When MgAgSn (F-43m) is calculated with DFT (PBEsol), the C44 is 29.68 GPa, the Poisson's ratio (Hill) is 0.332, the longitudinal wave speed cL in a polycrystal is 3.952 km/s, the transverse wave speed cT in a polycrystalline solid is 1.983 km/s and the θD from elastic constants is 235.4 K.
We ran DFT-LDA on face-centered cubic iridium and found that its C44 is 294.8 GPa, its isotropically averaged Drude plasma energy is 10.98 eV, its direction-averaged resistivity scaling figure of merit (ρ0λ) is 3.615 10⁻¹⁶ Ω m², its Poisson's ratio (Hill) is 0.240, its longitudinal wave speed cL in a polycrystal is 5.659 km/s and its transverse wave speed cT in a polycrystalline solid is 3.308 km/s. Measurements on it find a C44 of 256 GPa (fcc, 298 K), a Poisson's ratio of 0.26, a longitudinal speed of sound of 5.444 km/s (298 K, quasi-isotropic) and a transverse speed of sound of 3.14 km/s (cubic, 0 K). Measurements on Ir (Fm-3m) find a product of resistivity and mean free path of 3.8 10⁻¹⁶ Ω m² (film, 295 K, by Fuchs' model, Fuchs-Sondheimer fit of resistivity against thickness).
When TiRhNiAl (P4mm) is calculated with MACE-MPA-0 (machine-learned potential), the C44 is 77.13 GPa, the Poisson's ratio (Hill) is 0.361, the longitudinal wave speed cL in a polycrystal is 5.904 km/s, the transverse wave speed cT in a polycrystalline solid is 2.754 km/s and the θD from elastic constants is 387.6 K.
We ran DFT (PBEsol) on Heusler ScPd2Sn (Fm-3m) and found that its C44 is 68.15 GPa and its Poisson's ratio (Hill) is 0.385.
When Al2 Rh1 Ti1 (P3m1) is calculated with PET-MAD-S 1.6 (machine-learned potential), the C44 is 55.86 GPa, the Poisson's ratio (Hill) is 0.272, the longitudinal wave speed cL in a polycrystal is 6.041 km/s, the transverse wave speed cT in a polycrystalline solid is 3.380 km/s and the θD from elastic constants is 450.7 K.
When L12 AuPd3 (Pm-3m) is calculated with DFT (PBEsol), the C44 is 82.90 GPa, the Poisson's ratio (Hill) is 0.373, the longitudinal wave speed cL in a polycrystal is 4.373 km/s, the transverse wave speed cT in a polycrystalline solid is 1.968 km/s and the θD from elastic constants is 267.3 K.
We ran DFT (PBEsol) on zincblende zinc(II) selenide and found that its C44 is 39.53 GPa, its Poisson's ratio (Hill) is 0.307, its longitudinal wave speed cL in a polycrystal is 4.402 km/s, its transverse wave speed cT in a polycrystalline solid is 2.322 km/s and its θD from elastic constants is 274.0 K. In the lab, ZnSe (F-43m) shows a C44 of 40.5 GPa (cubic), a Poisson's ratio of 0.28 (polycrystal, CVD), a longitudinal speed of sound of 4.27 km/s (298 K), a transverse speed of sound of 2.46 km/s and a Debye temperature of 271.7 K (calorimetric, extrapolated to 0 K).
We ran PET-OMAD-S (machine-learned potential) on C1 Hf2 N1 (P4/mmm) and found that its C44 is 138.9 GPa, its Poisson's ratio (Hill) is 0.218, its longitudinal wave speed cL in a polycrystal is 5.929 km/s, its transverse wave speed cT in a polycrystalline solid is 3.559 km/s and its θD from elastic constants is 515.0 K.
We ran PET-OMAD-S (machine-learned potential) on D022-TiGa3 (I4/mmm) and found that its C44 is 66.95 GPa, its Poisson's ratio (Hill) is 0.233, its longitudinal wave speed cL in a polycrystal is 5.279 km/s, its transverse wave speed cT in a polycrystalline solid is 3.114 km/s and its θD from elastic constants is 414.5 K.
When Lu1 Mg1 (R-3m) is calculated with PET-OMAD-S (machine-learned potential), the C44 is 20.94 GPa, the Poisson's ratio (Hill) is 0.286, the longitudinal wave speed cL in a polycrystal is 3.420 km/s, the transverse wave speed cT in a polycrystalline solid is 1.871 km/s and the θD from elastic constants is 213.6 K.
When BeMoO4 (I-4) is calculated with SevenNet-0 (machine-learned potential), the C44 is 29.57 GPa, the Poisson's ratio (Hill) is 0.359, the longitudinal wave speed cL in a polycrystal is 6.728 km/s, the transverse wave speed cT in a polycrystalline solid is 3.159 km/s and the θD from elastic constants is 387.4 K.
When Al1 Cu1 Nb1 Rh1 (P4mm) is calculated with PET-OMat-S (machine-learned potential), the C44 is 113.8 GPa, the Poisson's ratio (Hill) is 0.293, the longitudinal wave speed cL in a polycrystal is 5.765 km/s, the transverse wave speed cT in a polycrystalline solid is 3.116 km/s and the θD from elastic constants is 425.0 K.